Computed values

cubic Cd₄As₂Br₃ (Pa3̄, cubic), on the r2SCAN+rVV10 structure; r²SCANh; computed least direct gap 1.98 eV
FeTe2O5Br (P21/c); r²SCAN0; computed least direct gap 4.06 eV
KZn4(BO3)3 (P2/c); PBE+D3; computed least direct gap 2.92 eV
tetradymite-type Sb₂Te₂Se (R3̄m, rhombohedral); PBE0; computed least direct gap 1.10 eV [measured: band gap 0.34 eV (296 K, optical transmission)]
α-BaZn₂As₂ (Pnma, orthorhombic), on the r2SCAN structure; GLLB-SC; computed least direct gap 0.80 eV
monoclinic P₂Se₅ (phosphorus pentaselenide) (P2₁/c, monoclinic); RPBE (remark: it relaxed far from the starting structure); computed least direct gap 1.56 eV
InBr3 (C2/m); r²SCANh; computed least direct gap 4.00 eV
hexagonal LaBr3 (P63/m), on the r2SCAN+rVV10 structure; DD-RSH-CAM with spin-orbit coupling; computed least direct gap 5.44 eV [measured: band gap 5.3 eV]
alpha-KHF2 (I4/mcm); PBE0; computed least direct gap 9.97 eV
spinel tin nitride; optB88-vdW; computed least direct gap 0.24 eV [measured: band gap 1.55 eV (γ, spinel)]
alpha-vanadium pentoxide (Pmmn, orthorhombic), on the r2SCAN+rVV10 structure; CAM-B3LYP; computed least direct gap 6.79 eV [measured: smallest direct gap 2.3 eV (powder, diffuse reflectance)]
monoclinic Rb₅Li₆B₁₁O₂₂ (C2, monoclinic), on the r2SCAN structure; CAM-B3LYP; computed least direct gap 9.32 eV
CsCl-type CsI (Pm-3m), on the r2SCAN+rVV10 structure; G0W0 from r²SCAN, plus r²SCAN's shift by spin-orbit coupling; computed least direct gap 6.09 eV [measured: band gap 6.2 eV]
monoclinic ZnWO₄ (zinc tungstate) (P2/c, monoclinic); vdW-DF3-opt2; computed least direct gap 2.87 eV
tetragonal Bi₂O₂Se (bismuth oxyselenide) (I4/mmm, tetragonal); r²SCAN+D3; computed least direct gap 1.87 eV
SrMg3SiN4 (I41/a); HSEsol; computed least direct gap 4.22 eV